First-principles data

- BaHgO₂ [R3̄m], (011̄2) facet: HSE06, as a correction to r²SCAN+rVV10 E_vac − E_VBM (HSE06) 5.48 eV, E_vac − EC (HSE06) 1.49 eV
- Y2Fe2Ni15 [R-3m]: r2SCAN elongation of the equilibrium crystal shape 1.01, flatness of the crystal's equilibrium form 1, surface area fraction of the dominant form on the equilibrium crystal shape 24 %, Wulff-shape surface energy Σγ_hkl A_hkl/ΣA_hkl 2.113 J/m2, energy of formation for a particle 5 nanometres in size 0.010 eV atom⁻¹, sphericity of the equilibrium crystal shape 0.97
- Nb2WMo [Fm-3m], interstitial H: r2SCAN single-atom hydrogen binding energy in the host 0.11 eV, ΔV on adding one H atom 3.3 Å3, change in total cell magnetisation on addition of one hydrogen atom 0.00 μ_B
- La₃₅ScMo₆O₇₂ [P1]: r2SCAN ΔHf -3.43 eV atom⁻¹
- Zr₃GeO₈ [P4̄3m], neutral oxygen monovacancy: r2SCAN change in net spin moment caused by a single vacancy 0.00 μ_B
- wurtzite LiBr: HSE06 total magnetic moment per atom 0.00 Bohr magnetons per atom
- K₂NaInAs₂ [Ibam]: r²SCAN+rVV10 shear modulus 15 GPa, modulus of elasticity 37 GPa
- BaAu2SnS4 [C2221]: r²SCAN+rVV10 total magnetic moment per atom 0.00 Bohr magnetons per atom
- CsErCdTe3 [Cmcm]: HSE06+D3 calculated density 6.39 g/cm³, formation energy ΔEcp relative to the most competing phases -18 meV per atom; vs experimental value: density 6.016 g/cm³ (orthorhombic, X-ray density)
- TaWMo [Fmm2], (010) facet: r2SCAN surface energy σ 3.03 J/m2
- CaAl₂O₄ [P2₁/m], compare: mixture: LDA LDA equilibrium volume 9.99 Å3/atom, LDA formation energy -3.437 eV atom⁻¹; vs experimental value: CaAl2O4 (P21/c): volume 12.76 Å³/atom (diffraction), formation enthalpy -2327 kJ/mol (298 K)
- CaHf₇O₁₅ [P1]: HSE06 calculated band-gap energy 5.84 eV
- Pd₈In₂Te [P4/mmm]: r2SCAN ΔHf -0.47 eV atom⁻¹
- HgCdTeSe [R3m]: r²SCAN+rVV10 total magnetic moment per atom 0.00 Bohr magnetons per atom
- Mg₂Cd₂Te₃Se [C2]: an optimally tuned hybrid (PBE-based) tuned fraction of short-range exact exchange 40.1 %, spatial spread of the Wannier orbital on which the hybrid functional is tuned 2.94 Å²
- Cu3Au5 [P4/mmm]: r2SCAN ΔHf -0.05 eV atom⁻¹
- Sc₂GaTe [Cmcm]: r2SCAN cell volume per atom 22.6 Å3/atom
- Ba3CaRu2O9 [P63/mmc], interstitial C: r2SCAN single-atom carbon binding energy in the host -2.37 eV, ΔV on adding one C atom 17.2 Å3, change in total cell magnetisation on addition of one carbon atom 2 μ_B
- HfCd₇In₁₆Ge₈As₃₂ [I4̄2m]: r²SCAN+rVV10 (remark: the magnetic order is undecided) site magnetic moment (max.) 0.32 μ_B, saturation magnetic polarisation Js 0.01 T, absolute DOS spin polarization at EF 1 %
- NiGe₂ [Cmce], (110) facet, spin-paired calculation: RPBE workfunction 4.46 eV
- Ag3NiO6 [P2/m]: r2SCAN ΔHf -0.23 eV atom⁻¹
- alpha-La₂S₃: r²SCAN+rVV10 static εr 18.5; vs experimental value: La2S3 (γ, Th3P4-defect structure, I-43d): static permittivity 17.2
- RbIn₇ [R3̄m]: r2SCAN average vacancy-set energy 0.22 eV
- TiCoRuGa [F4̄3m]: r2SCAN total magnetic moment per atom 0.00 Bohr magnetons per atom